1. Sc₂Ag₃Ge₃ in Amm2: r2SCAN meta-GGA mean atomic volume 20.3 Å³/atom
2. ordered NiSe₀.₅S₀.₅ in P6̄m2: r2SCAN+rVV10 mean atomic volume 14.9 Å³/atom
3. CoP2 in P21/c: r2SCAN meta-GGA mean atomic volume 12.9 Å³/atom
4. InRuO₃ in P1̄, non-spin-polarized: r2SCAN meta-GGA mean atomic volume 11.7 Å³/atom
5. Fe₈BeB₁₅ in P1: r2SCAN meta-GGA mean atomic volume 7.2 Å³/atom
6. Sr₂Mg₃S₅ in P3: r2SCAN meta-GGA mean atomic volume 22.0 Å³/atom
7. SnGe2Sb in P63/mmc: r2SCAN+rVV10 mean atomic volume 23.6 Å³/atom
8. α-Cu₂As₂O₇: r2SCAN+U mean atomic volume 12.5 Å³/atom; vs lab value: volume = 12.40 Å³/atom (293 K, diffraction)
9. Fe₃Al₈ in C2/c: r2SCAN meta-GGA mean atomic volume 13.6 Å³/atom
10. YBiHfO₅ in Pna2₁: r2SCAN+rVV10 mean atomic volume 13.9 Å³/atom
11. LiAl(SeO4)2 in C2: r2SCAN meta-GGA mean atomic volume 14.7 Å³/atom
12. VO2(M2) in C2/m: r2SCAN+U mean atomic volume 9.9 Å³/atom; vs lab value: volume = 11.42 Å³/atom (diffraction)
13. Gd₂Nb₂O₇ in Fd3̄m: r2SCAN meta-GGA mean atomic volume 12.8 Å³/atom
14. In(NO₃)₃ in R3̄c: HSE06 hybrid DFT mean atomic volume 17.8 Å³/atom
15. ordered Sc₀.₂₅Ga₀.₇₅N in P3m1: r2SCAN meta-GGA mean atomic volume 11.6 Å³/atom
16. LaCo₄B₄ in P4₂/n: r2SCAN meta-GGA mean atomic volume 10.5 Å³/atom
17. ZrO₂ in Pbcn, non-spin-polarized: r2SCAN meta-GGA mean atomic volume 12.4 Å³/atom; vs lab value: ZrO2 (P21/c): volume = 11.73 Å³/atom (298 K, diffraction)
18. HfTiMn₃Si in P6₃mc: r2SCAN meta-GGA mean atomic volume 14.3 Å³/atom
19. Ba₂Co₅P₄ in C2/m: r2SCAN meta-GGA mean atomic volume 16.6 Å³/atom
20. V₅Mn₄C₂ in I4/mmm: DFT (PBEsol) mean atomic volume 10.5 Å³/atom
21. TmPt₅ in F4̄3m: r2SCAN meta-GGA mean atomic volume 17.1 Å³/atom
22. MnSb₂Se₅ in P3: r2SCAN+rVV10 mean atomic volume 26.8 Å³/atom
23. La3Hf4N3 in P312: r2SCAN meta-GGA mean atomic volume 20.5 Å³/atom
24. TeO3 in R-3: r2SCAN+rVV10 mean atomic volume 13.7 Å³/atom; vs lab value: TeO3 (R-3c): volume = 11.35 Å³/atom (diffraction)